Computed values

We ran DFT (PBEsol) on trigonal CdCl₆RhTl (space group P312, no. 149) (+0.5% biaxial strain in the (10-10) plane) and found that its wavenumber of the lowest-lying optical phonon at the Brillouin zone centre (negative if imaginary) is 28.42 cm-1.
We ran r2SCAN+SOC on trigonal Se₂Te₂TiZr (space group P3m1, no. 156) (remark: doubtful: it includes the strain energy of another functional's geometry) and found that its heat of formation is -1.2 eV per atom.
When RhCu2Al3 (space group P4/mmm) is calculated with M06-SX, the calculated bandgap is 0.0 eV.
When InCdF2Cl (space group P4mm) is calculated with HSEsol, the calculated bandgap is 2.6 eV.
When rhombohedral CHf₂Mg (space group R3m, no. 160) is calculated with DFT (PBEsol), the electron-phonon resistivity at 300 K is 27 micro-ohm cm.
We ran DFT (PBEsol) on galena (PbS) (space group Fm3̄m, no. 225) (-1% biaxial strain in the (111) plane) and found that its strain-induced change in total energy is 1.357 meV atom⁻¹ and its direction-averaged in-plane stress σip (positive for tension) is -0.819 GPa.
When rhombohedral CuLaO₃ (space group R3̄c, no. 167) (+2.4% uniaxial strain along [0001], other dimensions held) is calculated with DFT (r2SCAN), the calculated bandgap is 0.0 eV.
When orthorhombic Si₃Sn (space group Pmmn, no. 59) (-4.5% uniaxial strain along [010], other dimensions held) is calculated with PET-OMat-S (machine-learned potential), the strain-induced change in total energy is 22.42 meV atom⁻¹ and the tension-positive uniaxial stress is -6.849 GPa.
When triclinic As₃B₆PSb₂ (space group P1, no. 1) is calculated with PET-OMat-S (machine-learned potential), the polycrystalline shear modulus in the Voigt-Reuss-Hill approximation is 102.6 GPa, the Hill-averaged Young's modulus is 238.3 GPa, the maximum zone-centre vibrational frequency of the computational cell is 713.6 cm-1, the ΔE_mix vs. Imm2 B₃As₂Sb and Imm2 B₃P₂Sb is 3.357 meV atom⁻¹, the Hill-averaged Poisson ratio is 0.161 and the theoretical Vickers hardness (Hv, empirical model) is 15.50 GPa.
We ran r2SCAN+SOC on orthorhombic InSTl (space group Cmcm, no. 63) (-2.4% biaxial strain in the (001) plane, other dimensions held) and found that its density of states within about 0.2 eV of the Fermi energy is 0.185 states/eV per atom.
When monoclinic CaI₄Sr (space group P2/m, no. 10) (-1% biaxial strain in the (100) plane) is calculated with r2SCAN-L, the calculated lowest direct bandgap is 3.983 eV.
We ran PET-OMat-S (machine-learned potential) on trigonal CdHgMgS₃ (space group P3m1, no. 156) and found that its bulk modulus is 53 GPa.
When triclinic Al₄SSe₅ (space group P1, no. 1) is calculated with SOGGA, the average volume per atom is 23 Å3/atom.
When trigonal C₂SnZr (space group P3m1, no. 156) is calculated with PET-OMAD-S (machine-learned potential), the wavenumber of the lowest-lying optical phonon at the Brillouin zone centre (negative if imaginary) is 101.6 cm-1.
We ran HSE06+D3 on monoclinic Br₅ILi₂Te (space group Cm, no. 8) (+1% uniaxial strain along [100]) (remark: without LO-TO splitting) and found that its top zone-centre optical mode is 262 cm-1.
When alpha-rhombohedral B (+1.5% uniaxial strain along [11-20]) is calculated with rMS-RPBEl, the average volume per atom is 7 Å3/atom. When unstrained B (R-3m) is measured, the volume is 7.32 Å³/atom (diffraction).
We ran HSE03 on rock-salt SeZn (+3% biaxial strain in the (001) plane, other dimensions held) and found that its wavenumber of the lowest-lying optical phonon at the Brillouin zone centre (negative if imaginary) is -85.42 cm-1.
We ran optB88-vdW on rhombohedral In₂S₃Sb₂Te₃ (space group R3̄m, no. 166) (remark: doubtful) and found that its density of states within about 0.2 eV of the Fermi energy is 0.243 states/eV per atom.
When tetragonal Cu₂Mg₃Pt (space group P4/mmm, no. 123) is calculated with MACE-MPA-0 (machine-learned potential), the wavenumber of the lowest-lying optical phonon at the Brillouin zone centre (negative if imaginary) is 84.80 cm-1.
We ran r2SCAN+SOC on tetragonal CaPt₂Zr₂ (space group I4/mmm, no. 139) and found that its heat of formation is -0.9 eV per atom.
We ran DFT (r2SCAN) on CsK2Rb2F5 (space group C2/m) (-2% uniaxial strain along [001]) and found that its unit-cell parameter a is 13.19 angstrom, its cell parameter along the b axis is 3.962 angstrom, its c lattice constant is 9.484 angstrom, its crystal density is 3.647 g cm⁻³, its average nearest-neighbor distance is 2.715 angstrom and its minimum first-shell distance around K is 2.649 angstrom.
We ran DFT (PBEsol) on rhombohedral LaPSeSr (space group R3m, no. 160) (-0.8% biaxial strain in the (0001) plane) and found that its strain-induced change in total energy is 1.189 meV atom⁻¹ and its direction-averaged in-plane stress σip (positive for tension) is -0.845 GPa.
When In3GaP2As2 (space group Amm2) is calculated with evGW@r2SCAN, the calculated lowest direct bandgap is 0.869 eV.
We ran DFT-LDA on Mg2GeO4 (space group Fd-3m) (-1% biaxial strain in the (001) plane) and found that its strain-induced change in total energy is 2.020 meV atom⁻¹ and its direction-averaged in-plane stress σip (positive for tension) is -3.292 GPa.
We ran DFT (PBEsol) on orthorhombic Ba₂Bi₃PZn₄ (space group C222, no. 21) and found that its calculated bandgap is 0.0 eV.
When YRh3P (space group I4mm) is calculated with PET-OMAD-S (machine-learned potential) (remark: without LO-TO splitting), the top zone-centre optical mode is 468 cm-1.
When TaSi (space group I41md) is calculated with HSE12s, the density of states within about 0.2 eV of the Fermi energy is 0.690 states/eV per atom and the average Fermi velocity is 2.724 10⁵ m/s.
We ran DFT (r2SCAN) on B7N6As (space group R3m) (remark: without LO-TO splitting) and found that its top zone-centre optical mode is 1279 cm-1.
When ThCr2Si2-type As₂Rh₂Sr is calculated with DFT (r2SCAN), the heat of formation is -0.9 eV per atom.
When cubic GeIrTa (space group F4̄3m, no. 216) (+1.6% biaxial strain in the (110) plane) is calculated with DD-PBE0, the calculated bandgap is 1.2 eV. In experiments on unstrained GeIrTa (cubic half-Heusler (LiAlSi-type), F-43m), the band gap is 1.64 eV (ceramic, 300 K, UV-vis diffuse reflectance).
We ran DFT (PBEsol) on trigonal O₄Sn₂Ti (space group P3̄m1, no. 164) (remark: without LO-TO splitting) and found that its top zone-centre optical mode is 693 cm-1.
We ran evGW@r2SCAN on rhombohedral AlCd₃O₆Sc (space group R3m, no. 160) (at 4 GPa) and found that its calculated lowest direct bandgap is 2.464 eV.